compound, symmetry, case, lab value, method, remark, result
MoRe3B4, "P-6m2, #187", -, -, DFT-r2SCAN, -, ρ 13.64 g/cm3; energy relative to the most stable decomposition products 114 meV per atom; atomisation energy per atom 6.92 eV per atom; DOS at E_F 0.38 per eV per atom
BiSn4PTe4, "Pnma, #62", -, -, DFT-HSE06, -, calculated VBM–CBM gap 0.31 eV
CaTi2O5, Pbam, -, -, r²SCANh, without LO-TO splitting, highest optical phonon frequency at Γ 862 cm^-1
ZrNiSn half-Heusler, -, temperature: 300, "thermal conductivity = 10 W/(m K) (half-Heusler, lattice part, approximate)", r²SCAN+rVV10, -, "κ_L along the highest-κ direction at 300 K (r2SCAN, BTE) 18.72 W/(m K); isotope-pure κ_ph at T = 300 K, averaged over directions (BTE, r2SCAN) 20.91 W/(m K); τ_4ph⁻¹/τ_tot⁻¹ for heat-carrying modes (r2SCAN-BTE, T = 300 K) 3.9 %; MFP below which phonons contribute 50% of κ_lat at 300 K (r²SCAN, BTE) 49.5 nm; r2SCAN phonon thermal conductivity in the a direction at 300 K from Boltzmann transport theory 18.72 W/(m K); κ_lat,b (300 K, BTE, r2SCAN) 18.72 W/(m K)"
CaCuZnTa2N5, "Cc, #9", -, -, DFT-HSE06, -, calculated direct gap E_g^dir 2.93 eV; calculated band gap in the presence of spin-orbit coupling 2.75 eV; ρ 7.23 g/cm3; energy relative to the most stable decomposition products 125 meV per atom
PtAsP, "P2_13, #198", (100) face, -, DFT-r2SCAN, -, surface formation energy 1.39 J/m^2
SrIn2N2, "R-3m, #166", -, -, DFT-r2SCAN, -, ρ 6.51 g/cm3; atomisation energy per atom 3.69 eV per atom
YHf3N5, Cmcm, temperature: 300, -, DFT-HSE06, -, HSE06 lattice thermal conductivity κ_lat in the c direction at 300 K from the phonon Boltzmann equation 7.83 W/(m K)
NaVCl6, "C2/c, #15", (11-1) face, -, r²SCAN+rVV10, -, surface formation energy 0.12 J/m^2
HfI2, "P6_3/mmc, #194", "temperature: 600, bands: hse06, carriers: holes, doping: 19", -, perturbation theory (r²SCAN), -, electronic dielectric constant supplied to AMSET 11.0
TiVO3, "R-3, #148", -, -, r²SCAN+U, -, atomic volume 10.5 Å3/atom
Y4Zr3O12, "P-1, #2", -, -, DD-r²SCANH with spin-orbit coupling, -, DD-r2SCANH minimum direct gap minus fundamental gap 0.14 eV
BeCP2, "I-42d, #122", -, -, r²SCAN+rVV10, -, calculated direct gap E_g^dir 1.65 eV
MgCuAs, "I-4c2, #120", -, -, DFT-HSE06, -, calculated VBM–CBM gap 0.71 eV
Ba3GaTe4I, "I4/mcm, #140", (101) face, -, DFT-r2SCAN, perhaps lowered by a distortion, surface formation energy 0.31 J/m^2
Na3C4S, "P3m1, #156", -, -, "r²SCAN+rVV10, for the best-conducting or the mean polarisation", -, photon energy for an interband contribution of 1 to the imaginary permittivity (light polarized along the best-conducting direction or polarization-averaged) 0.44 eV; first plasmon energy E_p (best-conducting or mean polarisation) 1.71 eV
CaNiSi2O6 clinopyroxene, -, -, "bulk modulus = 124 GPa (single crystal, single-crystal X-ray P-V data to 7.76 GPa)", r²SCAN+U, -, compression modulus 125 GPa
Sr2Pd2Al, "Immm, #71", (001) face, -, DFT-r2SCAN, -, workfunction 2.02 eV
Co3RuB5, P-1, -, -, DFT-r2SCAN, -, E_f -0.14 eV per atom
Ba3Sc2IrO9, "P-3m1, #164", -, -, "HSE06, on the structure from r²SCAN, of the electrons alone, at long wavelengths", -, refractive index n 2.295; optical birefringence 0.018
SrB2O3F2, P31m, -, -, DFT-HSE06, -, calculated direct gap E_g^dir 9.28 eV
Ag2HgSiSe3S, "Cm, #8", -, -, r²SCAN+rVV10, -, ρ 6.11 g/cm3; energy relative to the most stable decomposition products 42 meV per atom; atomisation energy per atom 3.20 eV per atom
AlSiO2N, "Cc, #9", -, -, DFT-r2SCAN, -, energy separation to the next conduction band at the CBM 3.28 eV; minimum VB1–VB2 splitting over states near the VBM 0.00 eV; m_h* along the lightest direction 2.43 m_e; hole effective mass in the heaviest direction 20.28 m_e; magnitude of the exchange splitting of the valence band edge 0.00 eV; vertical energy spacing from the valence band edge to the next band below 0.17 eV
KFe(SeO3)2, "R-3, #148", -, -, r²SCAN+U, -, atomic volume 15.4 Å3/atom
CsCuPTeSe2, "P2_1/c, #14", -, -, DFT-r2SCAN, -, calculated direct gap E_g^dir 1.80 eV
RbK4Li2Te2, Pnma, compare: mixture, -, DFT (LDA), -, calculated Kohn–Sham gap in the local-density approximation (LDA) 0.00 eV
CaLu3AlSiO9, "P2_1/c, #14", -, -, DFT-r2SCAN, -, ρ 6.52 g/cm3
SrY3Te3I2, "P3m1, #156", -, -, r²SCAN+rVV10, -, optical transmission window width above the lowest-energy plasmon 0.00 eV; width of the spectral range with hyperbolic behavior 0.47 eV; C* 13; lightness L* 35; redness (a*) 12; b* -5
Bi6SeO12, "R-3, #148", -, -, DFT-r2SCAN, -, E_f -1.12 eV per atom
CaYCrTcO6, P21, -, -, "r²SCAN+U with independent particles and r²SCAN+U's gap, where absorption reaches 1 per μm", "by direct transitions alone, 0.89 eV above the indirect gap", photon energy at which the absorption coefficient reaches 1 μm⁻¹ 2.30 eV
ScCuAl4, "P4/mmm, #123", (001) face, -, DFT-r2SCAN, -, surface formation energy 1.44 J/m^2
LiMgAg6, "Fm-3m, #225", spin-orbit: if heavy, -, "phonons alone in r²SCAN, at 300 K", -, "ρ_ph(300 K) from r2SCAN with any SOC correction 3.41 micro-ohm cm; r2SCAN electron mean free path at 300 K, including any spin-orbit correction 28.0 nm"